First-principles data

compound  space group  case  method  result  experimental value
NiAs2O6  P-31m  -  DFT (PBE)  volume 10.1 Å³ per atom  -
AgRb₂SbCl₆  Fm3̄m  -  r2SCAN meta-GGA  density 3.39 g/cm³; energy above competing phases 11 meV/atom; cohesive energy 2.94 eV/atom  -
CaRbAs  P4/nmm  -  r2SCAN+rVV10  energy given off on taking up O2 9.17 eV per molecule; mass that the first step takes up as O2 8.0 %  -
AuCuBr₄  C2  -  r2SCAN+D4  density 5.38 g/cm³  -
AuLuO₂  R3̄m  -  DD-r2SCANH with spin-orbit coupling  excess of the least direct gap over the band gap by DD-r2SCANH 0.00 eV  -
Al₂MgS₄  I4̄  -  HSE06 hybrid DFT  formation energy -1.34 eV per atom  -
Bi2NiCoO6  I4mm  -  r2SCAN+U  formation energy -1.14 eV per atom  -
FeGeO3 clinopyroxene  C2/c  -  r2SCAN meta-GGA  density 5.18 g/cm³; energy above competing phases 65 meV/atom; cohesive energy 5.02 eV/atom  -
NaSb₂  C2/m  -  HSE06 hybrid DFT  volume 31.1 Å³ per atom  -
Aurivillius-phase Nb₂Bi₂BaO₉  -  -  HSE06 hybrid DFT  calculated least direct gap 3.24 eV; calculated band gap with spin-orbit coupling 2.75 eV; density 7.72 g/cm³; energy above competing phases 32 meV/atom  band gap 3.3 eV (powder, UV-visible absorption edge)
Sr2IrNbO6  P21/m  -  HSE06 hybrid DFT  calculated least direct gap 1.89 eV  -
Ba₂H₂O  Pnma  -  r2SCAN+rVV10  formation energy -1.37 eV per atom  -
Al₄Ga₂ZnTi₃  Cmmm  -  r2SCAN meta-GGA  density 4.95 g/cm³; cohesive energy 4.01 eV/atom; states at Fermi level 0.367 per eV per atom  -
TiHf₃O₈  P1  -  r2SCANh  calculated band gap 4.52 eV  -
MnAg₂TeO₆  P3̄1c  -  r2SCAN meta-GGA  largest atomic moment 2.49 μB; magnetisation 0.00 T; lead of parallel spins over the best other order -2 meV per magnetic atom  -
Cs2Te2  Pbam  -  HSE06 hybrid DFT  calculated least direct gap 1.92 eV  -
TcOsLaO₆  P312  -  r2SCAN+rVV10  net magnetic moment 0.00 μB per atom  -
MgLu₂BaO₅  Cmcm  treated as non-magnetic  HSE06 hybrid DFT  calculated band gap 5.03 eV  -
Ga₂LiNaTe₄  I4̄  -  r2SCAN+rVV10  volume 31.7 Å³ per atom  -
ilmenite-type MnNiO₃  R3̄  -  a Pourbaix diagram (r2SCAN+rVV10, with tabulated energies of ions and oxides)  largest share of its atoms other than O and H that dissolve or leave as gas at pH 14 from 0.6 to 1.5 V 50 %; volume of the solids with oxygen that it turns into where it is least stable at pH 14 from 0.6 to 1.5 V, over its own 0.6; largest driving force to decompose in water at pH 14 from 0.6 to 1.5 V 0.15 eV per atom  -
Ga₆Fe₆Gd  Immm  -  r2SCAN meta-GGA  net magnetic moment 0.47 μB per atom  Gd0.076923Fe0.461538Ga0.461538 (alloy, Immm): saturation moment per atom 0.34 μB (5 K, SQUID)
Y₂Ca₂S₅  Cmcm  -  HSE06 hybrid DFT  calculated band gap 2.53 eV  -
Ag₂BaNaTe₄  P4mm  -  r2SCAN+rVV10  volume 29.0 Å³ per atom  -
KB₂F₇  C2  -  DFT (PBE)  volume 18.5 Å³ per atom  -